First-principles data

MnTe (P6₃/mmc, hexagonal) by PBEsol (remark: doubtful) → density of states within about 0.2 eV of the Fermi energy 0.407 states/eV per atom
NbSe₂, 2D slab by PBE → density of states within about 0.2 eV of the Fermi energy 0.907 states/eV per atom
ordered Ta₀.₅Nb₀.₅Si (R3̄m, rhombohedral) by rSCAN → density of states within about 0.2 eV of the Fermi energy 0.584 states/eV per atom, ⟨vF⟩ 5.199 10⁵ m/s
Mn3PtRu2Sb3 (P3m1) by PBE → density of states within about 0.2 eV of the Fermi energy 0.660 states/eV per atom, spin polarisation of the electronic states near the Fermi level -3.17 %, highest spin magnetic moment among all atomic sites 3.477 μ_B
ordered TiS₀.₅SeTe₀.₅ (Cm, monoclinic), on the lattice of Hf2SSe2Te by vdW-DF-C09 (remark: doubtful) → density of states within about 0.2 eV of the Fermi energy 0.227 states/eV per atom
Lu (P63/mmc) by r2SCAN+D3(BJ) → density of states within about 0.2 eV of the Fermi energy 1.631 states/eV per atom, ⟨vF⟩ 3.075 10⁵ m/s
TaW2N3 (P-6m2), -1% biaxial strain in the (0001) plane by LDA → density of states within about 0.2 eV of the Fermi energy 0.393 states/eV per atom, energy difference ΔE with respect to the unstrained lattice 4.842 meV per atom, ⟨σ∥⟩ (tension positive) -7.536 GPa
Hf₂TiSe₆, 2D slab, -2% uniaxial strain in its plane, at right angles to a shortest lattice vector by PBE (remark: doubtful) → density of states within about 0.2 eV of the Fermi energy 0.143 states/eV per atom
ordered Hf₀.₂₅Ti₀.₇₅N (R3̄m, rhombohedral), -1% uniaxial strain along [0001] by optB86b-vdW → density of states within about 0.2 eV of the Fermi energy 0.392 states/eV per atom
hexagonal VB₂ by PBEsol → density of states within about 0.2 eV of the Fermi energy 0.389 states/eV per atom, ⟨vF⟩ 5.067 10⁵ m/s, shear modulus (VRH average) 253.7 GPa, modulus of elasticity (Hill average) 593.5 GPa, elastic stiffness c11 707.4 GPa, elastic stiffness c12 127.8 GPa [measured: Young's modulus 510 GPa]
Ag₂GaBSi₂ (P6̄m2, hexagonal) by PBEsol → density of states within about 0.2 eV of the Fermi energy 0.212 states/eV per atom
ZrMoS4 (P-6m2), on the lattice of TiMoS4 by PBE+D3(BJ) (remark: doubtful) → density of states within about 0.2 eV of the Fermi energy 0.164 states/eV per atom
NbCrC (P3m1) by LDA → density of states within about 0.2 eV of the Fermi energy 0.464 states/eV per atom, ⟨vF⟩ 3.861 10⁵ m/s
TaWMoP₃ (Amm2, orthorhombic), +2.4% uniaxial strain along [100], other dimensions held by r2SCAN+rVV10+SOC → density of states within about 0.2 eV of the Fermi energy 0.421 states/eV per atom
WMo₅ (C2/m, monoclinic), +3% biaxial strain in the (100) plane, other dimensions held by r2SCAN → density of states within about 0.2 eV of the Fermi energy 0.538 states/eV per atom, energy difference ΔE with respect to the unstrained lattice 51.14 meV per atom, ⟨σ∥⟩ (tension positive) 16.59 GPa
WC-type MoN (P6̄m2, hexagonal) by PBEsol → density of states within about 0.2 eV of the Fermi energy 0.535 states/eV per atom, ⟨vF⟩ 6.392 10⁵ m/s
Zr5C2N3 (R-3m) by LAK → density of states within about 0.2 eV of the Fermi energy 0.225 states/eV per atom
ordered Si₀.₅Ge₀.₃Sn₀.₂ (R3m, rhombohedral), +1.5% biaxial strain in the (0001) plane, other dimensions held by PBE → density of states within about 0.2 eV of the Fermi energy 0.055 states/eV per atom, energy difference ΔE with respect to the unstrained lattice 4.813 meV per atom, ⟨σ∥⟩ (tension positive) 2.182 GPa
WMo (Cmmm), -2% biaxial strain in the (010) plane by PW91 → density of states within about 0.2 eV of the Fermi energy 0.539 states/eV per atom, ⟨vF⟩ 7.543 10⁵ m/s
CuAu-I-type PtMn, +0.5% biaxial strain in the (110) plane by optB88-vdW (remark: not the ground state) → density of states within about 0.2 eV of the Fermi energy 0.504 states/eV per atom, ⟨vF⟩ 5.313 10⁵ m/s, spin polarisation of the electronic states near the Fermi level -32.73 %, highest spin magnetic moment among all atomic sites 3.795 μ_B, energy difference ΔE with respect to the unstrained lattice 0.572 meV per atom, ⟨σ∥⟩ (tension positive) 1.207 GPa [measured: unstrained PtMn (P4/mmm): ordered moment 4.3 μB (powder, for Mn, 295 K, neutron diffraction)]
Ga₄NP₂As (R3m, rhombohedral) by PBE → density of states within about 0.2 eV of the Fermi energy 0.062 states/eV per atom
Pb₂MgIrO₆ (Fm3̄m, cubic) by WC → density of states within about 0.2 eV of the Fermi energy 0.586 states/eV per atom
TiSSe, sheet by PBEsol → density of states within about 0.2 eV of the Fermi energy 0.280 states/eV per atom
Sc₄CuAgAl₂ (P4/mmm, tetragonal), +2% biaxial strain in the (001) plane, other dimensions held by LDA → density of states within about 0.2 eV of the Fermi energy 0.865 states/eV per atom, energy difference ΔE with respect to the unstrained lattice 8.202 meV per atom, ⟨σ∥⟩ (tension positive) 3.620 GPa